DFT results

When silver gold cadmium oxide (Ag3AuCd2O8) in P-1, triclinic (-1.2% (010) biaxial strain) is calculated with HSE, the calculated smallest direct gap is 2.118 eV.
When CsKTeSe in P3m1, trigonal is calculated with HSE, the calculated smallest direct gap is 1.808 eV and the hole mass (harmonic mean over directions) is 1.859 m_e.
We ran GW (G0W0 from r²SCAN) on BaK2GeSSe3 in P1 (on the lattice of BaAg2GeSSe3) and found that its calculated smallest direct gap is 3.060 eV.
When fcc argon is calculated with B1WC, the calculated smallest direct gap is 10.28 eV. Experiment gives Ar (Fm-3m) a band gap of 14.16 eV (limit of the j=3/2 exciton series).